Calculated properties

Crystal & Symmetry & System & Theory & Remark & Result & experimental value \\
\hline
ScAgP$_2$S$_6$ & P-31c & hafnium on the scandium site (HfSc), 1 in 4 & r2SCAN+D3(BJ) & - & lattice parameter a 6.156 Å; unit cell dimension c 12.78 Å; mean dopant–neighbour distance over the 6 closest atoms 2.576 Å; relative variation of the volume per atom -0.222 % & - \\
Ga$_3$Al$_3$P$_5$As & P1 & zinc on the aluminum site (ZnAl) (next to 2 As and 2 P), 1 in 6 & PBE & - & lattice parameter a 3.871 Å; b lattice parameter 6.819 Å; unit cell dimension c 10.40 Å; mean dopant–neighbour distance over the 4 closest atoms 2.409 Å; relative variation of the volume per atom -0.273 % & - \\
cerussite (PbCO3) & Pnma & - & PBE & - & lattice parameter a 6.282 Å; b lattice parameter 5.237 Å; unit cell dimension c 8.568 Å; crystal density 6.296 g/cm3; mean nearest-neighbour distance 1.563 Å; shortest nearest-neighbor distance 1.302 Å & a = 5.182, b = 8.495, c = 6.144 Å (aragonite type, single crystal, 300 K, Pmcn setting, single-crystal XRD, on the paper's own axes), density 6.55 g/cm³ (cerussite, aragonite type, specific gravity) \\
ZnAl2 & P-3m1 & under -3% of biaxial strain in the (0001) plane ({111} on the underlying cubic axes) & PBE & - & lattice parameter a 2.741 Å; unit cell dimension c 7.155 Å & - \\
hexagonal-diamond Ge & - & substitutional nitrogen impurity (NGe), under -2% of biaxial strain in the (0001) plane, 2.78% N & PBE & - & lattice parameter a 3.983 Å; unit cell dimension c 6.635 Å; mean dopant–neighbour distance over the 4 closest atoms 2.127 Å; relative variation of the volume per atom -1.547 % & - \\
As$_3$P & R-3m & - & PBEsol & - & lattice parameter a 7.434 Å; unit cell dimension c 10.00 Å & - \\
Nb4AlC3 & P63/mmc & Zn substituting for Al, 16.7% Zn & PBE & - & lattice parameter a 3.141 Å; unit cell dimension c 24.27 Å; mean dopant–neighbour distance over the 12 closest atoms 3.019 Å; relative variation of the volume per atom -0.077 % & - \\
Ge$_2$Si$_9$C & P3m1 & indium on the germanium site (InGe) (next to 3 C and 1 Si), 1 in 6 & PBEsol & - & lattice parameter a 3.745 Å; unit cell dimension c 18.78 Å; mean dopant–neighbour distance over the 4 closest atoms 2.495 Å; relative variation of the volume per atom 0.645 % & - \\
TiO2 & Pnma & V substituting for Ti, 1 in 8 & PBE & - & lattice parameter a 5.934 Å; b lattice parameter 3.746 Å; unit cell dimension c 9.094 Å; mean dopant–neighbour distance over the 5 closest atoms 1.875 Å; relative variation of the volume per atom -1.208 % & - \\
Pt5HgP & P4/mmm & Fe substituting for Pt (12-fold site), 1 in 20 & r²SCAN & - & lattice parameter a 3.945 Å; unit cell dimension c 7.126 Å; mean dopant–neighbour distance over the 12 closest atoms 2.847 Å; relative variation of the volume per atom -0.419 % & - \\
intermetallic Pd$_2$Cu$_3$ & P4/mmm & gold on the copper site (AuCu) (site 2 of 4), 16.7% Au & LDA & - & lattice parameter a 2.927 Å; unit cell dimension c 15.01 Å; mean dopant–neighbour distance over the 8 closest atoms 2.759 Å; relative variation of the volume per atom 4.575 % & - \\
vanadium manganese nitride (VMnN) & I4$_1$md & - & PBE & doubtful & lattice parameter a 3.977 Å; unit cell dimension c 7.762 Å; crystal density 6.488 g/cm3; mean nearest-neighbour distance 1.929 Å; shortest nearest-neighbor distance 1.917 Å & - \\
ordered Hf$_{0.5}$Ti$_{0.5}$N & Pmmn & - & PBE & - & lattice parameter a 3.066 Å; b lattice parameter 5.307 Å; unit cell dimension c 5.274 Å; crystal density 9.844 g/cm3; mean nearest-neighbour distance 2.185 Å; shortest nearest-neighbor distance 2.169 Å & - \\
ordered InAs$_{0.8}$Sb$_{0.2}$ & Cm & - & PBEsol & - & lattice parameter a 7.563 Å; b lattice parameter 4.367 Å; unit cell dimension c 18.03 Å & - \\
Al4PAs3 & Pmm2 & Ge substituting for P, under -2.4% of biaxial strain in the (001) plane, 1 in 4 & PBEsol & - & lattice parameter a 3.889 Å; b lattice parameter 7.780 Å; unit cell dimension c 5.789 Å; mean dopant–neighbour distance over the 4 closest atoms 2.421 Å; relative variation of the volume per atom 0.728 % & - \\
Bi$_2$InSb$_3$Te$_9$ & Cm & - & PBE+D3(BJ) & - & lattice parameter a 20.09 Å; b lattice parameter 4.314 Å; unit cell dimension c 13.99 Å; crystal density 7.087 g/cm3; mean nearest-neighbour distance 3.017 Å; ∠(a, c) of the conventional cell 127.7 ° & - \\
yttrium scandium nitride (YSc$_6$N$_7$) & R-3m & - & r²SCAN & - & lattice parameter a 3.230 Å; unit cell dimension c 55.38 Å & - \\
ordered Hf$_{1.5}$Zr$_{0.5}$CN & Pmm2 & oxygen on the nitrogen site (ON) (next to 6 Hf), 12.5% O & r²SCAN & - & lattice parameter a 3.252 Å; b lattice parameter 4.578 Å; unit cell dimension c 6.531 Å; mean dopant–neighbour distance over the 6 closest atoms 2.376 Å; relative variation of the volume per atom 0.153 % & - \\
molybdenum selenide (MoSe$_2$) & - & iron on the molybdenum site (FeMo) in a sheet, under +0.5% of biaxial strain in its plane, 1 in 12 & PBEsol & - & lattice parameter a 3.283 Å; thickness between the outermost atoms 3.335 Å; mean dopant–neighbour distance over the 6 closest atoms 2.399 Å; relative change in area per atom 0.000 % & - \\
NbSiC2 & P3m1 & Ga substituting for Si (site 1 of 3), 1 in 9 & r²SCAN & - & lattice parameter a 3.239 Å; unit cell dimension c 16.37 Å; mean dopant–neighbour distance over the 4 closest atoms 2.093 Å; relative variation of the volume per atom 0.925 % & - \\
ordered Sn$_{0.2}$Si$_{0.8}$C & I-4 & boron on the carbon site (BC) (next to 4 Si), 1 in 20 & PBEsol & - & lattice parameter a 7.116 Å; unit cell dimension c 4.502 Å; mean dopant–neighbour distance over the 4 closest atoms 1.973 Å; relative variation of the volume per atom 1.151 % & - \\
intermetallic Ag$_2$CuSn & Pmn2$_1$ & - & PBEsol & - & lattice parameter a 4.603 Å; b lattice parameter 4.979 Å; unit cell dimension c 5.858 Å; crystal density 9.847 g/cm3; mean nearest-neighbour distance 2.806 Å; shortest nearest-neighbor distance 2.797 Å & - \\
titanium nickel silicide (TiNiSi$_4$) & R-3m & - & PBEsol & - & lattice parameter a 3.642 Å; unit cell dimension c 22.64 Å & - \\
B27 TiSi & - & - & PBE & - & lattice parameter a 6.533 Å; b lattice parameter 3.647 Å; unit cell dimension c 5.007 Å; crystal density 4.229 g/cm3; mean nearest-neighbour distance 2.487 Å; shortest nearest-neighbor distance 2.407 Å & a = 6.55, b = 3.64, c = 4.99 Å (published cell of synthetic TiSi, on the paper's own axes), density 4.21 g/cm³ (X-ray) \\
rutile GeO$_2$ & - & indium on the germanium site (InGe), 1 in 8 & PBEsol & - & lattice parameter a 4.504 Å; unit cell dimension c 2.932 Å; mean dopant–neighbour distance over the 6 closest atoms 2.081 Å; relative variation of the volume per atom 5.196 % & - \\
GaAlPAs & R3m & Cd substituting for Ga, 1 in 7 & r²SCAN & - & lattice parameter a 3.938 Å; unit cell dimension c 19.52 Å; mean dopant–neighbour distance over the 4 closest atoms 2.568 Å; relative variation of the volume per atom 1.397 % & - \\
ZrSeF$_2$ & P4/mmm & niobium on the zirconium site (NbZr), 1 in 8 & PBE & - & lattice parameter a 4.197 Å; unit cell dimension c 5.131 Å; mean dopant–neighbour distance over the 4 closest atoms 2.097 Å; relative variation of the volume per atom -0.678 % & - \\
In$_2$AlAsSb$_2$ & P3m1 & tin on the indium site (SnIn) (next to 1 As and 3 Sb), 1 in 8 & PBE & - & lattice parameter a 4.510 Å; unit cell dimension c 11.04 Å; mean dopant–neighbour distance over the 4 closest atoms 2.818 Å; relative variation of the volume per atom 1.057 % & - \\
intermetallic Li$_4$Ag$_2$InBi & R3m & - & PBEsol & - & lattice parameter a 4.644 Å; unit cell dimension c 23.08 Å & - \\
ordered Al$_{0.25}$Ga$_{0.75}$P & P-43m & - & PBE & - & lattice parameter a 5.505 Å & - \\
aluminum hafnium zirconium carbide (Al$_4$HfZrC$_5$) & Cm & tin on the aluminum site (SnAl) (site 2 of 4), 1 in 12 & PBE & - & lattice parameter a 5.818 Å; b lattice parameter 3.359 Å; unit cell dimension c 13.94 Å; mean dopant–neighbour distance over the 4 closest atoms 2.152 Å; relative variation of the volume per atom 1.993 % & - \\
LiB$_4$Ge & Pmmm & indium on the lithium site (InLi), 1 in 4 & PBE & - & lattice parameter a 3.051 Å; b lattice parameter 3.689 Å; unit cell dimension c 5.265 Å; mean dopant–neighbour distance over the 12 closest atoms 2.612 Å; relative variation of the volume per atom 3.552 % & - \\